Within PBE0, CeHf2O6 (space group Pbcn) is found to have a calculated least direct gap of 4.58 eV, a density of 8.60 g/cm³ and an energy above competing phases of 43 meV/atom.
titanium tantalum sulfide (TiTaS) (space group Pmm2) was studied in r²SCAN, where its density equals 8.95 g/cm³, its energy above competing phases equals 39 meV/atom, its cohesive energy equals 6.26 eV/atom and its states at Fermi level equals 0.54 per eV per atom.
Within r²SCAN, Y2Nb3N (space group P4/nmm) (remark: the magnetic order is undecided) is found to have a largest atomic moment of 0.15 μB, a magnetisation of 0.03 T, a size of the spin polarisation at Fermi level of 7 % and a lead of parallel spins over the best other order of -3 meV per magnetic atom.
intermetallic LiYCuAl (space group F-43m) was studied in r²SCAN, where its energy of formation equals -0.35 eV per atom.
Within r2SCAN+U, Rh2W3O12 (space group Pbcn) is found to have an energy of formation of -1.76 eV per atom.
wolframite indium tantalate (space group P2/c) was studied in r2SCANh, where its net moment equals 0.00 μB per atom.
Mo5TcGe6Si6 (space group P2/c) was studied in r²SCAN, where its bulk modulus equals 185 GPa.
Within r²SCAN, technetium aluminum germanide (Tc9Al8Ge10) (space group Cm) is found to have an energy of formation of -0.40 eV per atom.
Within r2SCANh, PbLu15W7ReO48 (space group P1) is found to have a calculated band gap of 2.59 eV.
Ba4CoTa2NbO12 (space group R-3m) was studied in r²SCAN (remark: the magnetic order is undecided), where its largest atomic moment equals 2.19 μB and its magnetisation equals 0.00 T.
CsNaLiGaAs2 (space group Pbcm) was studied in r²SCAN, where its bulk modulus equals 21 GPa.
rubidium indium antimonide (Rb3InSb2) (space group Ibam) was studied in r2SCAN+rVV10, where its net moment equals 0.00 μB per atom.
Within r²SCAN, magnesium titanium boride (Mg2TiB4) (space group R-3m) is found to have a density of 3.07 g/cm³, an energy above competing phases of 38 meV/atom, a cohesive energy of 5.21 eV/atom and a states at Fermi level of 0.15 per eV per atom.
A (12-32)-oriented surface of Sc7PtSb3Te3 (space group R3) was studied in RPBE, where its adsorption energy of H by RPBE equals -0.41 eV.
HfSn2GeO8 (space group I-42m) was studied in r²SCAN, where its net moment equals 0.00 μB per atom.
A (110)-oriented surface of intermetallic YAu2 (space group I4/mmm) was studied in r²SCAN, where its surface energy equals 1.00 J/m².
Within r2SCAN+rVV10, SrBe2P2 (space group P-3m1) is found to have a volume of 17.3 Å³ per atom.
Ca9W2O9 (space group P4/nmm) was studied in r²SCAN, where its shear modulus equals 83 GPa and its Young's modulus equals 206 GPa.
magnesium hafnium nitride (MgHf4N5) (space group I4/m) was studied in r²SCAN, where its shear modulus equals 183 GPa and its Young's modulus equals 444 GPa.
The (310) surface of KTl3Cr2V2Cl10F2 (space group P1) was studied in r²SCAN, where its surface energy equals 0.19 J/m².
Within HSE06, yttrium tin fluoride (YSnF7) (space group P21) is found to have a calculated band gap of 7.23 eV.
ZrGeO4 (space group I41/a) was studied in r²SCAN, where its electronic permittivity by r2SCAN equals 4.53.
cobalt aluminum oxide (CoAlO3) (space group R-3) was studied in HSE06, where its volume equals 8.5 Å³ per atom.
Within r2SCAN+rVV10, RbLaSi2Te2O12 (space group C2) is found to have a shear modulus of 29 GPa and a Young's modulus of 76 GPa.
Within r2SCAN+rVV10, a (001)-oriented surface of zinc indium tantalum nitride (Zn2InTaN4) (space group I-42m) (remark: may be polar) is found to have a surface energy of 3.04 J/m².
cubic barium stannate (space group Pm-3m) was studied in HSE06, where its volume equals 14.0 Å³ per atom. Experimentally, it has a volume of 13.87 Å³/atom (diffraction).
indium aluminum phosphide (InAlP2) (space group P-4m2) was studied in HSE06, where its calculated band gap equals 2.26 eV. Experiment gives Al0.5In0.5P (alloy, F-43m) a smallest direct gap of 2.61 eV (film, 6e+17 carriers per cm³, p-type cladding layer in laser structure, photoreflectance).
platinum tin selenide (Pt3Sn4Se4) (space group P1) was studied in r2SCAN+rVV10, where its net moment equals 0.00 μB per atom.
A (0001)-oriented surface of cesium oxide (space group P-3m1) was studied in r2SCAN+rVV10, where its ionization potential equals 1.76 eV.
Within OFR2, intermetallic Pt2CoGa (space group I4/mmm) is found to have a net moment of 0.52 μB per atom.
Within r²SCAN, a (-212)-oriented surface of lanthanum tin telluride (La6SnTe7) (space group P-1) (remark: on (−212), next to La and Sn) is found to have an energy of H2's fragments side by side in r2SCAN of 0.37 eV.
A (101)-oriented surface of lithium calcium aluminum nitride (LiCaAlN2) (space group P21/c) was studied in r²SCAN, where its surface energy equals 1.31 J/m².